RbScTe2 (#166) (under uniaxial strain of +0.5% in the [1-100] direction) was studied in PET-OMat-S (machine-learned potential), where its E_strain equals 0.107 meV per atom and its σ_uniaxial (tensile > 0) equals 0.202 GPa.

AlAuS2 (#156) was studied in PET-OMat-S+D3(BJ) (machine-learned potential), where its average volume per atom equals 17.8 Å3/atom.

zinc-blende gallium(III) nitride (#216) ((001) plane strained biaxially by -2.4%) was studied in r2SCANh, where its theoretical energy band gap equals 2.92 eV. In experiments on unstrained GaN (zincblende, F-43m), the band gap is 3.3 eV (0 K).

Within PBEsol, GaOSr3 (#221) is found to have an E_form of -1.27 eV atom⁻¹.

Within MACE-MPA-0 (machine-learned potential), BaSn2Te3 (#164) is found to have an E_form of -0.76 eV atom⁻¹.

Within PBEsol, Ca2IrZn6 (#164) is found to have a ρ(300 K) of 19.1 μΩ cm.

C4HfNb2Ta (#47) (constrained to the TiNb2TaC4 lattice) was studied in PBEsol, where its ρ(300 K) equals 15.9 μΩ cm.

Within PBEsol, NbTaW3 (#107) is found to have a single-crystal elastic constant C33 of 440.2 GPa, a single-crystal elastic constant C44 of 97.82 GPa, an intraband plasma frequency ω_p (isotropic average) of 7.213 eV, a ħω_p,ab of 7.561 eV, a c-axis Drude plasma frequency of 6.461 eV and a product of resistivity and electron mean free path, averaged over directions of 8.220 10⁻¹⁶ Ω m².

Within r2SCAN, CuNiPtW (#119) is found to have an average volume per atom of 13.2 Å3/atom.

Within PET-OMat-S (machine-learned potential), C38-type manganese aluminum germanide is found to have a softest optical mode frequency at q = 0 (negative if unstable) of 119.2 cm⁻¹.

Within optB86b-vdW, skippenite (Bi2Se2Te) (sheared by +3.6% between the [1-100] and [11-20] axes) is found to have a softest optical mode frequency at q = 0 (negative if unstable) of 41.61 cm⁻¹.

Within r2SCAN+rVV10, AlGaNiPd (#216) is found to have a density of states N(E) averaged over approximately E_F ± 0.2 eV of 0.360 states/eV per atom and a mean Fermi speed of 8.740 10⁵ m/s.

Ag4ScSr2YZn2 (#21) was studied in LDA, where its E_form equals -0.19 eV atom⁻¹.

PbSn3Te4 (#65) was studied in mBJ (remark: doubtful), where its m_h* (harmonic average over directions) equals 0.043 m_0. Measurements on Pb0.25Sn0.75Te (alloy) find a hole mass of 0.316 m_e (6.5e+20 carriers per cm³, 77 K, electric susceptibility mass, p-type, infrared reflectivity).

Within r2SCAN+rVV10, MoTe4Zr (#59) is found to have a softest optical mode frequency at q = 0 (negative if unstable) of 18.00 cm⁻¹.

Within PBEsol, ordered Cs0.5Rb0.5Se (#26) is found to have a bulk modulus B of 14 GPa.

Cr2MnTa (#216) ((111) plane strained biaxially by +2.4%) was studied in r2SCAN, where its density of states N(E) averaged over approximately E_F ± 0.2 eV equals 0.490 states/eV per atom, its mean Fermi speed equals 2.335 10⁵ m/s, its E_strain equals 15.76 meV per atom and its half-trace of the in-plane stress tensor (compression negative) equals 8.177 GPa.

Within r2SCAN, In7P6Sb (#160) is found to have a unit-cell parameter a of 4.238 Å, a c-axis length of 72.92 Å, a density of 4.881 g/cm3, an average nearest-neighbor distance ⟨d_NN⟩ of 2.573 Å, a shortest P–X distance (X in the first shell) of 2.541 Å and a maximum first-shell bond length around phosphorus of 2.581 Å.

HfTi3Ga2 (P-3m1) was studied in MACE-MPA-0 (machine-learned potential), where its bulk modulus B equals 129 GPa.

LiS2Sb (#62) was studied in DSH, where its theoretical minimum direct energy gap equals 2.707 eV.

PCl3 (phosphorus(III) chloride) (#173) (at 0.5 GPa) was studied in rVV10 (remark: without LO-TO splitting), where its top zone-centre optical mode equals 466 cm⁻¹.

Pd2Ag3 (R-3m) was studied in PET-OMat-S (machine-learned potential), where its E_form equals -0.06 eV atom⁻¹.

ordered AuTlI1.5Br2.5 (#1) ((001) plane strained biaxially by +3%) was studied in r2SCAN+rVV10, where its average volume per atom equals 36.0 Å3/atom.

Within HSE06, B4P2AsSb (Pmm2) (at 15 GPa) is found to have a theoretical energy band gap of 1.23 eV.

Within PBEsol, BaPbSr2Te4 (#10) is found to have an ε(0) of 20.6.

Within PBEsol, Au4GeMg2Zr (#123) is found to have a density of states N(E) averaged over approximately E_F ± 0.2 eV of 0.406 states/eV per atom, a Voigt–Reuss–Hill shear modulus of 31.44 GPa, a modulus of elasticity (Hill average) of 85.76 GPa, a single-crystal elastic constant C11 of 151.3 GPa, a single-crystal elastic constant C12 of 64.07 GPa and a single-crystal elastic constant C13 of 93.46 GPa.

Within LDA, MgNbZn2 (#225) is found to have an average volume per atom of 15.3 Å3/atom.

ordered Cd1.5Hg0.5BeTe3 (#156) was studied in r2SCAN, where its average volume per atom equals 31.0 Å3/atom.

Within HSE06, CuGeP2 (I-42d) (+2% biaxial strain in the (001) plane, other dimensions held) is found to have a theoretical energy band gap of 0.00 eV.

Within r2SCAN+D3(BJ), WO2 (tungsten(IV) oxide) (#160) is found to have an average volume per atom of 11.4 Å3/atom. Experimentally, WO2 (P21/c) has a volume of 11.09 Å³/atom (diffraction).

CdPbSSe (#156) (constrained to the PbHgSSe lattice) was studied in r2SCAN, where its average nearest-neighbor distance ⟨d_NN⟩ equals 2.637 Å and its average nearest-neighbor distance at the 4-coordinate Cd site equals 2.649 Å.

AlB3N4 (Cm) (+0.8% uniaxial strain along [100]) was studied in PBEsol on HSE06 bands + SOC (remark: doubtful), where its isotropic average of the electron mobility at T = 300 K equals 54.76 cm² V⁻¹ s⁻¹ and its average μ_e perpendicular to the stress direction at T = 300 K equals 50.40 cm² V⁻¹ s⁻¹.